Crystal & System & Method & Density of states within about 0.2 eV of the Fermi energy [states/eV per atom] & avg. Fermi velocity vF [10⁵ m/s] & Spin polarisation near the Fermi level [%] & Maximum spin magnetic moment on a single atom [Bohr magnetons] & Elastic strain energy [meV/atom] & ⟨σ∥⟩ (tension positive) [GPa] & measured \\
\hline
hexagonal close-packed Ni & biaxially strained by -3% in the (10-10) plane & DFT (PBEsol) & 1.979 & 1.903 & -82.79 & 0.592 & 24.10 & -12.36 & unstrained Ni (Fm-3m): ordered moment = 0.62 μB (for Ni, neutron scattering) \\